DFT results

rhombohedral Sn₄HgSeTe₄ in #160 by r2SCAN+rVV10 → volume 29.8 Å³ per atom
rhombohedral KTlO₂ in #166 by B3LYP → volume 16.2 Å³ per atom
monoclinic NaLa₂RuO₆ in #12 by r²SCAN (remark: not the ground state) → volume 13.2 Å³ per atom; vs measured: NaLa2RuO6 (P21/c): volume 13.24 Å³/atom (diffraction)
IrCuAl4 in C2/m by optB88-vdW → volume 14.6 Å³ per atom
orthorhombic Al₃AsSb₂ in #44, at a pressure of 6 GPa by GGA-PBEsol → volume 24.8 Å³ per atom
Sr2CuO3 in Immm, +2% biaxial strain in the (010) plane by rMS-RPBEl → volume 15.6 Å³ per atom; vs measured: unstrained Sr2CuO3 (Immm): volume 14.54 Å³/atom (diffraction)
orthorhombic Pb₂SeTe in #59 by r²SCAN → volume 32.6 Å³ per atom
ZnSc4C2S in P-6m2 by GGA-PBEsol → volume 15.9 Å³ per atom
orthorhombic Ga₄NP₃ in #25 by GFN1-xTB (tight binding) → volume 20.0 Å³ per atom
TlInCd2F4Cl2 in I4mm, at 2 GPa by r2SCAN+SOC → volume 20.2 Å³ per atom
tetragonal CoNiTe₂O₂ in #99, (001) in-plane biaxial strain of +2.4% by r²SCAN (remark: doubtful: the cells may be in different spin or electronic states, so their differences needn't come from the stated change) → volume 17.5 Å³ per atom
tetragonal Ir₂InGa in #123 by HSE → volume 15.2 Å³ per atom